Computed values

palmierite-type strontium orthovanadate, (10-10) in-plane biaxial strain of +3% / GGA-PBEsol / calculated energy gap 3.54 eV [measured: unstrained Sr3V2O8 (R-3m): band gap 3.45 eV (powder, 295 K, UV-visible diffuse reflectance)]
trigonal Ru2CuAl9 (P-3m1) / HSE / ΔHf -0.33 eV/atom
MgMn2Se2Te (Imm2), on the lattice of MgZn2Se2Te / GGA-PBEsol / net magnetization 1.66 μB/atom
orthorhombic Na3Li2I5 (Imm2) / r²SCAN / ΔHf -1.51 eV/atom
monoclinic CdHgZn2Te4 (Cm), -1% uniaxial strain parallel to [100] / HSE (remark: without LO-TO splitting) / highest Γ-point phonon frequency 176 1/cm
monoclinic Sc3TlIn2Te6 (C2/m) / BEEF-vdW / ΔHf -0.89 eV/atom
hexagonal silicon carbide (P-6m2) / PBEsol on HSE06 bands with spin–orbit coupling / 300 K ab-plane hole mobility μh 74.51 cm²/Vs / μh,c (300 K) 25.37 cm²/Vs / longitudinal hole mobility μh (along the stress, T = 300 K) 25.37 cm²/Vs / average μh normal to the stress axis at 300 K 74.51 cm²/Vs [measured: SiC (4H, P63mc): hole mobility 120 cm²/(V s) (in the basal plane, 298 K), hole mobility 120 cm²/(V s) (along c, 298 K); SiC (6-layer polytype, P63mc): hole mobility 90 cm²/(V s) (300 K, handbook's upper value for pure samples)]
MgZnPoTe (Cc) / GGA-PBEsol (remark: doubtful) / mean electronic dielectric constant ε∞ 8.286 / orientationally averaged refractive index in the long-wavelength limit 2.879